Simulation summary

PBEsol run on In4BAs4Sb (space group R3m) finished: volume = 26.5 Å³/atom
PBEsol run on BaRh3Sn2 (space group P6/mmm), -3% biaxial strain in the (11-20) plane finished: volume = 19.9 Å³/atom
MACE-MPA-0 (machine-learned potential) run on MgHfRh4Zn2 (space group I4mm) finished: volume = 14.9 Å³/atom
r2SCAN run on TlAlPAs (space group I41md) finished: volume = 20.8 Å³/atom
PET-OMAD-S (machine-learned potential) run on PtSi4 (space group Ccce), at 2.5 GPa finished: volume = 14.9 Å³/atom
PBEsol run on CrAl12 (space group Im-3) finished: volume = 16.0 Å³/atom
PET-MAD-S 1.6 (machine-learned potential) run on zinc-blende beryllium selenide (space group F-43m) finished: volume = 17.2 Å³/atom
HSE06+D3(BJ) run on 1T-titanium ditelluride (space group P-3m1), -1% biaxial strain in the (11-20) plane finished: volume = 24.1 Å³/atom; vs measured: unstrained TiTe2 (P-3m1): volume 26.76 Å³/atom (diffraction)
LDA run on C2H2N6O4 (space group P21/c), at 6 GPa finished: volume = 8.4 Å³/atom; vs measured: C2H2N6O4 (P21/c) at ambient pressure: volume 11.47 Å³/atom (293 K, diffraction)
HSE06+D3 run on beta-acetonitrile (MeCN) finished: volume = 10.1 Å³/atom; vs measured: volume 10.74 Å³/atom (206 K, diffraction)
r2SCAN run on Ga4N3P (space group R3m), at 6 GPa finished: volume = 12.9 Å³/atom
LDA run on SnGe3S4 (space group Pmmm), at 1 GPa finished: volume = 19.4 Å³/atom
PBEsol run on La4SiSbSe2 (space group Imma) finished: volume = 29.3 Å³/atom
PBEsol run on PtCu3 (space group P4/nmm), +2.4% biaxial strain in the (001) plane finished: volume = 12.4 Å³/atom
MACE-MPA-0 (machine-learned potential) run on SbB7P6As2 (space group P3m1) finished: volume = 14.1 Å³/atom
SOGGA11 run on NbNi3 (space group P63/mmc) finished: volume = 12.9 Å³/atom; vs measured: NbNi3 (Pmmn): volume 12.32 Å³/atom (diffraction)
SevenNet-l3i5 (machine-learned potential) run on ZrTi2WC4 (space group C2/m) finished: volume = 11.0 Å³/atom
r2SCAN run on HfRhIn5 (space group P4/mmm), at 1 GPa finished: volume = 21.4 Å³/atom
r2SCAN run on Au3AgIn3Sb2 (space group F222) finished: volume = 24.0 Å³/atom
CHGNet 0.3.0 (machine-learned potential) run on MnTeS2 (space group R-3m), +2% biaxial strain in the (0001) plane finished: volume = 19.7 Å³/atom
SevenNet-0 (machine-learned potential) run on Mg4HgO5 (space group C2/m) finished: volume = 10.8 Å³/atom
HSE06+D3 run on CrO2Cl2 (space group P21) finished: volume = 23.1 Å³/atom
r2SCAN run on CoNiGa2 (space group P4/mmm), P4/mmm order with 33% unlike pairs finished: volume = 11.7 Å³/atom
PET-OMat-S (machine-learned potential) run on Ti2ZnGa (space group P4/mmm), +2.4% biaxial strain in the (001) plane finished: volume = 15.8 Å³/atom
PBEsol run on alpha-PbO2-type germania finished: volume = 9.2 Å³/atom; vs measured: GeO2 (P42/mnm): volume 9.23 Å³/atom (diffraction)
r²SCAN+D3(BJ) run on In7AlSb8 (space group Amm2) finished: volume = 33.9 Å³/atom
HSE06 run on tetra-auricupride (AuCu) (remark: doubtful: it relaxed to a cell whose proportions differ from the given one's by over 8%) finished: volume = 14.8 Å³/atom; vs measured: volume 14.39 Å³/atom (diffraction)
PBEsol run on Ti5Ru6Al (space group Immm) finished: volume = 14.0 Å³/atom
SCAN run on VMo2 (space group P-3m1) finished: volume = 14.7 Å³/atom
r2SCAN run on Nb5Te4 (space group I4/m), +0.5% biaxial strain in the (001) plane finished: volume = 22.3 Å³/atom; vs measured: unstrained Nb5Te4 (I4/m): volume 21.63 Å³/atom (diffraction)
PBEsol run on Cs3Au2I (space group C2/m), C2/m order finished: volume = 49.0 Å³/atom
PBEsol run on Zr2AuNiCu2In2 (space group P-4m2) finished: volume = 16.5 Å³/atom